First-principles data

compound & symmetry & method & volume per atom [Å³ per atom] & measured \\
\hline
AgZrHf & P4/mmm & r²SCAN & 20.9 & - \\
MnP-type platinum monosilicide & - & HISS & 14.7 & volume = 14.79 Å³/atom (diffraction) \\
ordered Zn0.5Cd0.5Se2 & P21/c & DFT-LDA & 21.6 & - \\
BaSrCdPBi & Cmc21 & HSE & 32.9 & - \\
Co4RhTi5 & P4/mmm & GGA-PBEsol & 13.1 & - \\
HgAg2SeI2 & Cmc21 & GGA-PBEsol & 31.5 & - \\
In5PdDy3 & P-62m & GGA-PBEsol & 23.8 & - \\
NiPtCoFe & I-4m2 & GGA-PBEsol & 11.9 & - \\
HfVSi & Fmmm & MACE-MPA-0 (machine-learned potential) & 15.9 & - \\
Ba3W2O9 & R-3c & GGA-PBEsol & 14.6 & volume = 14.80 Å³/atom (diffraction) \\
Sn4Au2Sr3 & C2/m & HSE & 28.8 & - \\
silver aluminum disulfide & P3m1 & CAM-B3LYP & 18.6 & volume = 18.14 Å³/atom (diffraction) \\
In8Cu2AuAg & I4/mmm & GGA-PBEsol & 21.9 & - \\
strontium hexafluorogermanate & Immm & SevenNet-0 (machine-learned potential) & 19.1 & - \\
elpasolite Cs2NaLaBr6 & Fm-3m & GGA-PBEsol & 37.7 & - \\
scandium thiophosphate & P-1 & HSE06+D3 & 22.5 & - \\